Simulation summary

[HSE06] ordered Cs0.5Na0.5Br [P4/nmm], +1.5% (001) biaxial strain, out-of-plane dimension fixed: calculated minimum direct band gap = 5.178 eV, strain energy = 1.530 meV atom⁻¹, mean in-plane stress (negative in compression) = 0.460 GPa
[r2SCAN] CrVZrN3 [P3m1], (0001) plane strained biaxially by -0.75%: electronic density of states near the Fermi level (within about 0.2 eV) = 0.393 states/eV per atom, spin polarization P close to the Fermi level = 46.22 %, maximum local spin moment = 2.547 μ_B
[HSE06] AgCu2Al5 [Cm]: calculated E_gap = 0.00 eV
[HSE06] Ir2RhSe8 [P-1]: electronic density of states near the Fermi level (within about 0.4 eV) = 0.299 states/eV per atom
[PBEsol] BiNbO4 [I41/a], cell parameters taken from BiVO4: calculated minimum direct band gap = 2.854 eV; vs experiment: unstrained BiNbO4 (P-1): band gap 3.36 eV (powder, diffuse reflectance)
[r2SCAN] Co3Cu5 [Pmm2]: E_f = 0.08 eV atom⁻¹
[PET-OMat-S (machine-learned potential)] AgPd3Au2Sn8 [Pm]: atomic volume = 23.2 A^3/atom
[PET-OMat-S (machine-learned potential)] Mo2Rh3 [I4/mmm]: E_f = 0.06 eV atom⁻¹
[r2SCAN] Ba3PbW2O6F8 [P1], on the lattice of Ba3CaW2O6F8: mh* (harmonic average over directions) = 3.651 mₑ
[MACE-MPA-0 (machine-learned potential)] Hf3InO [Cmcm], +3% (001) biaxial strain, out-of-plane dimension fixed: strain energy = 27.84 meV atom⁻¹, mean in-plane stress (negative in compression) = 7.896 GPa
[r2SCAN] MgZn6Te7 [R3m], (11-20) plane strained biaxially by +2.25%: mh* (harmonic average over directions) = 0.262 mₑ, strain energy = 8.173 meV atom⁻¹, mean in-plane stress (negative in compression) = 2.098 GPa
[r2SCAN] Mn2Au4Ni3 [C2/m]: density ρ = 13.64 g/cc, average nearest-neighbour interatomic distance = 2.638 angstrom, lattice constant a = 8.562 angstrom, cell length b = 3.945 angstrom, cell length c = 8.108 angstrom, β angle of the conventional unit cell = 107.4 °
[PBEsol] BaZnO2 [P3121]: atomic volume = 16.5 A^3/atom; vs experiment: volume 17.00 Å³/atom (diffraction)
[r2SCAN] Sc2AsTe [R-3m], +2% [11-20] uniaxial strain: electronic density of states near the Fermi level (within about 0.2 eV) = 0.482 states/eV per atom, mean carrier speed at the Fermi energy = 4.528 10⁵ m/s, strain energy = 3.311 meV atom⁻¹, uniaxial tensile stress (negative in compression) = 2.242 GPa
[MACE-MPA-0 (machine-learned potential)] CaAg2PbSSe3 [P1]: softest optical mode frequency at q = 0 (negative if unstable) = 33.48 cm⁻¹
[PBEsol] Ba2AuN [Cmcm], (001) plane strained biaxially by +2%: calculated E_gap = 0.00 eV